In the lab, Ni5Ga3 (Cmmm) shows a volume of 11.92 Å³/atom (diffraction). PET-OMAD-S (machine-learned potential) predicts that Ni5Ga3 (Cmmm) has a mean atomic volume of 11 A^3/atom.
HSE06@PBE gives magnesium zinc fluoride (MgZn3F8) (Immm, No. 71) a calculated smallest valence-to-conduction band gap at the same k-point of 6.861 eV.
DFT-PBE predicts that copper manganese oxide (CuMnO2) (P-1, No. 2) (uniaxial ε_[001] = +3%, ε_⊥ = 0) has a magnetic moment per atom of 0.0 μB/atom.
DFT-PBEsol gives LaGdB12 (Fm-3m) (+2% uniaxial strain along [110]) a magnetic moment per atom of 0.5 μB/atom.
HSE06@PBE predicts that a two-dimensional crystal of S5SeSnW2 (remark: doubtful) has an EA of 5.0 eV.
DFT-PBE predicts that Ni6PSi4 (P2_1/m, No. 11) has a magnetic moment per atom of 0.0 μB/atom.
DFT-PBEsol predicts that a two-dimensional crystal of PtS2Se2Sn (in-plane strain: +1.5%, biaxial) has a lowest optical phonon frequency at Γ (imaginary shown as negative) of 85.68 cm-1.
DFT-PBEsol gives scandium indium aluminum nitride (ScInAl2N4) (P2/m, No. 10) a lowest optical phonon frequency at Γ (imaginary shown as negative) of 151.9 cm-1, a mean high-frequency relative permittivity of 7.635 and a long-wavelength index of refraction (isotropic average) of 2.763.
DFT (r2SCAN) gives Ge3Si3N8 (Imm2) a maximum distance from N to its first-shell neighbors of 1.993 Å.
DFT-PBEsol gives silver magnesium hafnium selenide (Ag2MgHfSe4) (P-3m1, No. 164) a density ρ of 6.329 g cm⁻³, an average nearest-neighbor distance ⟨d_NN⟩ of 2.488 Å, a cell length a of 3.735 Å, a unit-cell edge length c of 15.95 Å and a ⟨d⟩ from the Ag site to its 2 NNs of 2.443 Å.
In experiments on MgN2Si (Pna21), the smallest direct gap is 6.35 eV (film, optical transmittance). r2SCAN0 predicts that MgN2Si (P3m1, No. 156) has a calculated smallest valence-to-conduction band gap at the same k-point of 3.771 eV.
DFT-PBEsol gives the Au-Ag compound Au5Ag (P2/m, No. 10) ((001) plane strained biaxially by -1.2%) a density of states within about 0.2 eV of the Fermi energy of 0.270 states/eV per atom and an avg. in-plane stress (+ = tension) of -3.318 GPa.
r2SCAN+D3(BJ)-ATM predicts that a two-dimensional crystal of SbSeTe2Y (remark: doubtful) has an EA of 4.8 eV.
DFT (LDA) predicts that HfSe2 (P-3m1) (on the lattice of HfS2) has a density of states within about 0.2 eV of the Fermi energy of 0.136 states/eV per atom.
DFT-PBE gives holmium iron cobalt boride (HoFeCo3B) (P6/mmm, No. 191) a ΔH_f of -0.3 eV atom⁻¹.
HSEsol predicts that cubic PbTiO3 (Pm-3m) has a calculated smallest valence-to-conduction band gap at the same k-point of 2.615 eV.
DFT-PBEsol gives Ge3S2Se (P-3m1, No. 164) a lowest optical phonon frequency at Γ (imaginary shown as negative) of -81.72 cm-1.
DFT-PBE predicts that Ni3Cu3Sn2 (Pm) (-3% uniaxial strain along [001]) has a density of states within about 0.2 eV of the Fermi energy of 0.510 states/eV per atom, an E(ε) − E(0) of 5.999 meV atom⁻¹ and a uniaxial stress σ (positive in tension) of -4.923 GPa.
GFN1-xTB (tight binding) predicts that Ge3SiSn6 (R3m, No. 160) ((0001) plane strained biaxially by -0.8%) has a mean atomic volume of 29 A^3/atom.
DFT-PBEsol predicts that calcium vanadium oxide (Ca3VO4) (Pm-3m, No. 221) has a density ρ of 3.940 g cm⁻³, an average nearest-neighbor distance ⟨d_NN⟩ of 2.314 Å, a cell length a of 4.628 Å and a ⟨d⟩ from the Ca site to its 6 NNs of 2.314 Å.
DFT-PBEsol predicts that gold phosphide (Au2P3) (C2/m, No. 12) ([001] axis strained uniaxially by +1.5%) has an E(ε) − E(0) of 0.819 meV atom⁻¹ and a uniaxial stress σ (positive in tension) of 0.970 GPa.
DFT-PBEsol gives the Pt-Pd-Zn compound PtPdZn2 (Pmmm, No. 47) a total DOS at the Fermi energy of 0.199 states/eV per atom and a mean Fermi speed of 11.19 10⁵ m/s.
DFT (r2SCAN) predicts that titanium nitride (TiN) has a density of states within about 0.2 eV of the Fermi energy of 0.414 states/eV per atom and a mean Fermi speed of 7.198 10⁵ m/s.
SevenNet-0 (machine-learned potential) predicts that FNbS2 (Amm2, No. 38) has a lowest optical phonon frequency at Γ (imaginary shown as negative) of -161.5 cm-1.
Experimentally, unstrained CdTe (F-43m) has a band gap of 1.44 eV. DFT (LDA) gives cadmium telluride (CdTe) (in the HgTe lattice) a calculated smallest valence-to-conduction band gap at the same k-point of 0.575 eV.
DFT-PBEsol gives yttrium scandium aluminum nitride (YSc3Al2N6) (C2, No. 5) ((001) plane strained biaxially by -2%) a hole effective mass m_h* harmonically averaged over directions of 0.414 m_e.
HSE06@PBE gives a sheet of Al2BN3 (+1% biaxial strain in its plane) a calculated band gap of 4.3 eV.
Experimentally, AgInTe2 (I-42d) has a volume of 33.02 Å³/atom (diffraction). PET-MAD-S 1.6 (machine-learned potential) predicts that silver indium telluride (AgInTe2) (P4/mmm, No. 123) has a mean atomic volume of 27 A^3/atom.
DFT (r2SCAN) predicts that the La-Cu-Pt compound LaCu3Pt2 (P6/mmm, No. 191) ([1-100] axis strained uniaxially by +0.8%) has a density of states within about 0.2 eV of the Fermi energy of 0.275 states/eV per atom, an E(ε) − E(0) of 0.415 meV atom⁻¹ and a uniaxial stress σ (positive in tension) of 1.053 GPa.
DFT-PBEsol gives GeSi5 (P3m1, No. 156) a density ρ of 2.869 g cm⁻³, an average nearest-neighbor distance ⟨d_NN⟩ of 2.361 Å, a cell length a of 3.874 Å, a unit-cell edge length c of 9.487 Å and a ⟨d⟩ from the Ge site to its 4 NNs of 2.391 Å.
MACE-MPA-0 (machine-learned potential) gives B2 AlNi (remark: without LO-TO splitting) a highest-frequency Γ mode without LO–TO splitting of 275 cm-1.
rev-vdW-DF2 predicts that AlB4N4P (Cm, No. 8) (external pressure of 7.5 GPa) has a mean atomic volume of 9 A^3/atom.